Computed values

r2SCAN gives AlBIn2P4 (I-42m) a theoretical density of 4.008 g/cm³, a mean nearest-neighbour (NN) spacing of 2.206 angstrom, an a-axis lattice constant of 5.424 angstrom, a c-axis lattice parameter of 11.02 angstrom and an avg. distance from In to its 4 NNs of 2.518 angstrom. PET-OMat-S (machine-learned potential) predicts that Zn2SiO4 (I-42d) has an average volume per atom of 11.8 Å3/atom. In experiments on Zn2SiO4 (R-3), the volume is 12.46 Å³/atom (diffraction). r2SCAN+SOC gives rhombohedral lanthanum aluminate (R-3c) (strained +1.5% in shear between [1-100] and [11-20]) an E(ε) − E(0) of 0.742 meV atom⁻¹ and a shear stress σs of 1.655 GPa. PET-MAD-S 1.6 (machine-learned potential) gives Sn5Ge2Si3 (R3m) a single-crystal elastic constant C44 of 23.26 GPa, a Hill-averaged Poisson ratio of 0.294, an estimated Vickers hardness (empirical correlation) of 3.736 GPa, a polycrystalline P-wave velocity of 4.167 km s⁻¹, a transverse wave speed cT in a polycrystalline solid of 2.251 km s⁻¹ and an elastic Debye temperature θD of 246.4 K. MS-PBEl predicts that Hg2Mg2Sr (I4/mmm) has a density of states within about 0.2 eV of the Fermi energy of 0.540 states/eV per atom. r2SCAN gives OTe3Zn4 (P-43m) (+3% biaxial strain parallel to (001)) an average volume per atom of 24.0 Å3/atom. r2SCAN predicts that AuCu3In8 (Pm-3m) has a transverse wave speed cT in a polycrystalline solid of 1.823 km s⁻¹ and an elastic Debye temperature θD of 218.6 K. PBEsol predicts that BrClF4HfK2 (Cm) (at 1.5 gigapascals) (remark: without LO-TO splitting) has a highest phonon wavenumber at q = 0 (without LO–TO splitting) of 574 1/cm.